First-principles data

compound, space group, system, lab value, method, remark, result
Al3 As2 In1 Sb2, "P-4m2, No. 115", "point defect Te_Sb, 1 in every 8 substituted", -, GGA-PBEsol, -, computed maximum bandgap in the neighbourhood of the Fermi energy 0.787 eV; computed electronic gap between occupied and empty levels 0.000 eV
Br6 Hg1 Rb1 Sc1, "P312, No. 149", "neutral point defect v_Br, periodic cell with 27 atoms", -, HSE06+SOC, -, computed maximum bandgap in the neighbourhood of the Fermi energy 1.639 eV; computed electronic gap between occupied and empty levels 0.890 eV; net μ_spin per cell 0.998 μ_B; largest local magnetic moment (spin contribution) 0.396 μ_B; maximum absolute site-resolved orbital moment m_orb 0.003 μ_B
K1 S2 Sc1, "R-3m, No. 166", "point defect P_S, 1 in every 14 substituted", -, HSE, -, computed maximum bandgap in the neighbourhood of the Fermi energy 1.294 eV; computed electronic gap between occupied and empty levels 0.877 eV; net μ_spin per cell 1 μ_B; largest local magnetic moment (spin contribution) 0.505 μ_B
PtN2, Pa-3, "Ni substituting for N, 1 in 16", -, HSE, -, computed maximum bandgap in the neighbourhood of the Fermi energy 0.772 eV; computed electronic gap between occupied and empty levels 0.772 eV; net μ_spin per cell 1 μ_B; largest local magnetic moment (spin contribution) 0.737 μ_B
Cd1 S5 Se1 Zn5, "R3, No. 146", -, -, DD-r²SCANH, -, computed maximum bandgap in the neighbourhood of the Fermi energy 3.502 eV; computed electronic gap between occupied and empty levels 3.502 eV
Cd1 O3 Sb1, "R3, No. 146", "point defect In_Cd (site 1 of 2), 1 in every 8 substituted", -, WC, -, computed maximum bandgap in the neighbourhood of the Fermi energy 0.845 eV; computed electronic gap between occupied and empty levels 0.000 eV
Cd1 Hg1 Te2, "I-42d, No. 122", "point defect Pb_Cd, 1 in every 8 substituted", -, PBEsol0, "doubtful: the step to a band edge, which was taken from another method's bands, may not hold here", computed maximum bandgap in the neighbourhood of the Fermi energy 0.927 eV; computed electronic gap between occupied and empty levels 0.927 eV
In2GaAl3N6, Pm, "Sn substituting for Al (site 3 of 3), 1 in 6", -, r²SCAN, -, computed maximum bandgap in the neighbourhood of the Fermi energy 1.246 eV; computed electronic gap between occupied and empty levels 0.000 eV
ilmenite-type magnesium metagermanate, "R-3, No. 148", "point defect Cu_Mg, 1 in every 8 substituted", "undoped MgGeO3 (Pbca): optical gap 5.68 eV (polycrystal, 295 K, diffuse reflectance)", HSE, doubtful, computed maximum bandgap in the neighbourhood of the Fermi energy 3.200 eV
rhabdophane-type lanthanum phosphate, -, "point defect Ge_P, 1 in every 6 substituted", undoped LaPO4 (P21/c): optical gap 8.0 eV (host exciton creation energy near 10 K), r²SCAN+D3(BJ), -, computed maximum bandgap in the neighbourhood of the Fermi energy 5.461 eV; computed electronic gap between occupied and empty levels 0.000 eV
CdZn3Se3Te, R3m, -, -, HSE, -, computed maximum bandgap in the neighbourhood of the Fermi energy 1.790 eV; computed electronic gap between occupied and empty levels 1.790 eV
Na2 Sc1 Se4 Y1, "P2/m, No. 10", "neutral point defect v_Sc, periodic cell with 32 atoms", -, HSE06+SOC, "doubtful: a hybrid seldom loses a moment, so this one has probably kept a false state from its start", computed maximum bandgap in the neighbourhood of the Fermi energy 2.188 eV; computed electronic gap between occupied and empty levels 0.000 eV; net μ_spin per cell 0.000 μ_B; largest local magnetic moment (spin contribution) 0.000 μ_B
Al3 As1 In1 Sb3, "P1, No. 1", -, -, HSE, -, computed maximum bandgap in the neighbourhood of the Fermi energy 0.963 eV; computed electronic gap between occupied and empty levels 0.963 eV
Mg1 S3 Te3 Zn5, "P3m1, No. 156", "neutral point defect v_Te (site 3 of 3), periodic cell with 36 atoms", -, HSE, -, computed maximum bandgap in the neighbourhood of the Fermi energy 1.094 eV; computed electronic gap between occupied and empty levels 1.094 eV
Sb6 Se2 Te7, "P1, No. 1", -, -, HSEsol, -, computed maximum bandgap in the neighbourhood of the Fermi energy 0.265 eV; computed electronic gap between occupied and empty levels 0.265 eV
Hf1 S4 Se4 Sn3, "P3m1, No. 156", -, -, r²SCAN+rVV10, -, computed maximum bandgap in the neighbourhood of the Fermi energy 0.893 eV; computed electronic gap between occupied and empty levels 0.893 eV